First-principles data

MoIr5 in C2/m; GGA-PBEsol; mean atomic volume 14.2 Å3/atom
Pt7Sn3 in C2/m; PET-OMat-S (machine-learned potential); mean atomic volume 17.3 Å3/atom
CaCoNiSi2 in I-4m2; rMS-RPBEl; density of states within about 0.2 eV of the Fermi energy 0.689 states/eV per atom
C2N4Si in Pn-3m, Ag_Si, 1 in 4; BLYP; calculated maximum gap around the Fermi energy 2.790 eV; calculated HOMO-LUMO energy gap ΔE_HL 0.000 eV
Pd6Sb2Si in P-62m, (10-10)-oriented surface, 6.0 Å film; GGA-PBEsol; WF 4.67 eV
Ga2LaSi2 in P-3m1, (11-20)-oriented surface, 12.8 Å film; LDA; density of states within about 0.2 eV of the Fermi energy 0.470 states/eV per atom
KAgF3 in I4/mcm; LDA; mean atomic volume 15.3 Å3/atom; vs experiment: KAgF3 (Cmmm): volume 16.10 Å³/atom (diffraction)
AuCaGaIn in C2/m, (100)-oriented surface, 15.6 Å film; GGA-PBEsol; density of states within about 0.2 eV of the Fermi energy 0.352 states/eV per atom
BiSeBr in P3m1, sheet, 2 layers; HSE06+BSE; binding energy E_b of the lowest-energy direct exciton 0.356 eV; energy of the lowest optically active exciton 1.800 eV
La2LuO4Te2Y in Amm2; r²SCAN; heat of formation -3.23 eV atom⁻¹
Hf3ZrCN2 in R3m; MACE-MPA-0 (machine-learned potential); elastic stiffness coefficient c44 83.15 GPa; VRH Poisson's ratio 0.288; longitudinal sound velocity v_l (polycrystalline) 5.542 km/s; polycrystalline shear wave velocity 3.023 km/s; Debye temperature Θ_D from the average sound velocity 419.2 K
BaBeHP in P3m1; GGA-PBEsol; compression modulus 64 GPa
GaHf2Mn3 in R-3m, Mn_Ga⁰, 24-atom cell; HSE06 (remark: doubtful); net spin magnetic moment per cell 33.44 μ_B
AsSc3Se2 in C2/m; r2SCAN+rVV10; density of states within about 0.4 eV of the Fermi energy 0.484 states/eV per atom
Al2GaInP4 in Amm2, Ti_In, 1 in 4; r2SCAN+rVV10; net spin magnetic moment per cell 1 μ_B; highest spin moment of any atom 0.783 μ_B
S8SnTi2Zr in P2/m; TM; calculated HOMO-LUMO energy gap ΔE_HL 0.103 eV
Pt2S3Se in P3m1, v_Pt⁰ (site 2 of 4), 36-atom cell, from the pure elements; vdW-DF2 (remark: doubtful: it includes the strain energy of another functional's geometry); E_f 2.59 eV
Ca2MgNi2 in Immm, (100) surface, 6.2 Å film; HSE06; calculated VBM–CBM gap 0.00 eV
Mg3HgS4 in Cmmm, P substituting for S (next to 2 Hg and 4 Mg), 1 in 16; optPBE-vdW (remark: doubtful); net spin magnetic moment per cell 0.190 μ_B; highest spin moment of any atom 0.027 μ_B
LiInI4O12, titanium substituting for iodine (site 2 of 2) in a sheet, 1/8 substitution; r²SCAN (remark: doubtful); E_vac − E_VBM 7.26 eV
CaLaPTe in R3m, (11-20)-oriented surface, 15.1 Å film; r²SCAN; surface energy γ 0.94 J/m2
chalcopyrite AlCuSe2, Ru_Al, 1 in 10; r2SCAN+D3(BJ)-ATM; net spin magnetic moment per cell 1 μ_B; highest spin moment of any atom 0.735 μ_B
Ca5Mg in P4/mmm, v_Mg⁰, 24-atom cell; r²SCAN; average outward displacement of the defect's nearest neighbors -0.039 Å; displacement d_max of the most displaced host atom 0.066 Å
In2Pd in Fm-3m, (111)-oriented surface, 11.0 Å film; r2SCAN+D3(BJ); surface energy γ 1.09 J/m2